First-principles data

According to r²SCAN+D3(BJ)-ATM, Al2Ga2N3P (space group Cm) has a calculated bandgap of 0.59 eV. According to r2SCAN meta-GGA, MgCdAg2Sc2Te6 (space group P1) (remark: doubtful) has a m_e* of 0.95 m₀. According to r²SCAN+rVV10, NbS (space group P-6m2) (+1% biaxial strain parallel to (10-10)) has a cell volume per atom of 15.7 A^3/atom. When unstrained NbS (P-6m2) is measured, the volume is 15.55 Å³/atom (diffraction). According to HSE06 hybrid DFT, CsKSb2O4 (space group C2) has a formation energy per atom of -1.48 eV atom⁻¹. At the r2SCAN meta-GGA level, Rh2Ga2Sn (space group P-3m1) shows a density of electronic states g(E) within roughly 0.2 eV on either side of the Fermi level of 0.469 states/eV per atom. At the BEEF-vdW level, HgCd3O4 (space group Pmmm) (-1.5% uniaxial strain along [010]) shows a min. optical phonon freq. at Γ (imag. as negative) of 67.66 cm^-1. At the DFT (PBEsol) level, isoferroplatinum (Pt3Fe) shows a calculated bandgap of 0.00 eV. At the DFT (PBEsol) level, Ti2Nb2C3 (space group I4/mmm) (constrained to the Ti2W2C3 lattice) shows an electrical resistivity at 300 K of 25.0 uOhm cm.